Compound & Space group & System & Method & Computed band-gap energy [eV] & lab value \\
\hline
CFKO$_3$Sr & No. 187 & [0001] axis strained uniaxially by +4.5% & GW (G0W0@PBE) & 6.7 & unstrained CFKO3Sr (P-6m2): optical gap 6.36 eV (single crystal, UV transmission cut-off wavelength) \\